First-principles data

LiMnAs (P4/nmm), (100) surface, 5.7 Å film
functional: DFT (r2SCAN)
remark: not the ground state
mean density of states in a window of roughly ±0.2 eV centred on E_F: 0.528 states/eV per atom
spin polarization P close to the Fermi level: 40.07 %
maximum local spin moment: 3.203 Bohr magnetons

Sb3In2GaSe6Te3, sheet
functional: DFT-LDA
remark: doubtful
electron affinity χ: 4.43 eV

PtRu2GaAl2 (Cmmm, orthorhombic), (100) surface, 6.4 Å film
functional: DFT (PBE)
DOS at E_F: 0.678 states/eV per atom

Ge8SnSi (Cm)
functional: DFT (PBEsol)
E_f: 0.02 eV atom⁻¹

Hf5C2N3 (R-3m, rhombohedral), (100) surface, 5.6 Å film
functional: DFT (PBE)
workfunction: 4.89 eV

epsilon-Fe2N-type tungsten semicarbide, neutral V_W center, 27-atom cell
functional: DFT (PBEsol)
mean density of states in a window of roughly ±0.4 eV centred on E_F: 0.473 states/eV per atom

titania-II (Pbcn, orthorhombic), (100) surface, 6.8 Å film
functional: DFT (PBEsol)
electron affinity χ: 5.24 eV
measured: TiO2 (rutile, P42/mnm): electron affinity = 4 eV

ordered In0.6Ga0.4As (Cm, monoclinic), neutral V_In center (site 2 of 3), 30-atom cell
functional: DFT (r2SCAN)
mean outward relaxation of the nearest neighbours around the defect: -0.341 Å
largest displacement magnitude among host-lattice atoms: 0.347 Å

In3NPAs (Imm2, orthorhombic), neutral V_In center (next to 2 N and 2 P), 30-atom cell, from the pure elements
functional: DFT (PBEsol)
defect formation energy: 3.42 eV

D019 yttrium trialuminide (P63/mmc, hexagonal), (0001) surface, 9.1 Å film
functional: DFT (r2SCAN)
remark: doubtful: it includes the strain energy of another functional's geometry
E_surf: 1.36 J/m²

m-hafnium dioxide, (010) surface, 10.3 Å film
functional: rSCAN
electron affinity χ: 1.61 eV
measured: HfO2 (phase not stated): electron affinity = 2.5 eV

RuPdGeSi (P21, monoclinic), (100) surface, 4.8 Å film
functional: DFT (PBEsol)
remark: doubtful: the cells may differ in a second way, such as a distortion that only some of them made, so their differences needn't come from the stated change
workfunction: 4.53 eV

InGaN2 (Pmc21), (010) surface, 17.5 Å film
functional: DFT (PBE)
electron affinity χ: 4.34 eV

wurtzite cadmium(II) telluride, (11-20) surface, 9.2 Å film
functional: HSE06@PBE
computed electronic band gap: 2.37 eV
measured: CdTe (P63mc): band gap = 1.47 eV (film, UV-Vis absorption)

RhCuAl2 (P4/mmm, tetragonal), (110) surface, 8.4 Å film
functional: PET-OMat-S (machine-learned potential)
E_surf: 1.30 J/m²

gold
functional: PET-MAD-S 1.6 (machine-learned potential)
atomic volume: 17.8 Å^3/atom
measured: volume = 16.88 Å³/atom (293 K, diffraction)

Ru5Si3 (Pbam, orthorhombic), neutral V_Ru center (next to 8 Ru and 6 Si), 32-atom cell, Si-rich
functional: DFT (PBE)
defect formation energy: 1.25 eV

ZnPS3 (C2/m), sheet, 1 layer
functional: BLYP+D3
IP: 5.74 eV

ScNbP2Br2 (Pm), sheet, 1 layer
functional: PBE+D3(BJ)
remark: doubtful
electron affinity χ: 4.68 eV

Ni6MoSi6 (P6/mmm, hexagonal), (10-11) surface, 11.0 Å film
functional: DFT-LDA
workfunction: 5.13 eV

Al6AsPN4 (Cm, monoclinic)
functional: DFT-LDA
computed electronic band gap: 2.14 eV

ordered Sn0.5Ge0.3Si0.2 (Cm, monoclinic)
functional: DFT (PBE)
mean density of states in a window of roughly ±0.4 eV centred on E_F: 0.092 states/eV per atom

alpha-cristobalite silicon dioxide, (001) surface, 8.9 Å film
functional: DFT (PBE)
average nearest-neighbor distance: 1.596 Å
slab thickness between the outermost nuclei: 8.129 Å
closest atom–atom distance: 1.527 Å

Si7Ge (P-43m), Sn substituting for Ge, 1 in 4
functional: DFT-LDA
substitution energy E_sub: 0.47 eV

ZrTa2C3 (P-3m1, trigonal)
functional: DFT (PBE)
mean density of states in a window of roughly ±0.4 eV centred on E_F: 0.297 states/eV per atom

TaNbCN (Cm), (010) surface, 4.5 Å film
functional: DFT (PBE)
mean density of states in a window of roughly ±0.2 eV centred on E_F: 0.681 states/eV per atom

Sc5InN6 (P2/m), neutral N vacancy (site 1 of 4), 24-atom cell, from the pure elements
functional: PET-OMat-S (machine-learned potential)
defect formation energy: 2.32 eV

zinc-blende Si0.5Ge0.5, neutral V_Si center, 32-atom cell
functional: DFT (PBEsol)
remark: doubtful: the moment doesn't fit the electron count, so bands are partly filled on this k-mesh
computed energy gap between occupied and unoccupied states: 0.000 eV

Sr6AlInN6 (P-6)
functional: PET-OMat-S+D3(BJ) (machine-learned potential)
E_f: -0.77 eV atom⁻¹

Sc2InAl3S3Te6, free-standing 2D crystal
functional: DFT (PBE)
mean density of states in a window of roughly ±0.4 eV centred on E_F: 0.210 states/eV per atom

Ti8CN3 (Cmmm, orthorhombic), O_N center (site 2 of 2), 1 in 6
functional: DFT-LDA
mean density of states in a window of roughly ±0.4 eV centred on E_F: 0.530 states/eV per atom

chromium trichloride (P3212, trigonal), free-standing 2D crystal, 1 layer
functional: DFT-LDA
computed electronic band gap: 1.56 eV
measured: CrCl3 (2D monolayer of edge-sharing CrCl6 octahedra, R-3): band gap = 2.68 eV (monolayer, film, 4.3 K, scanning tunnelling spectroscopy)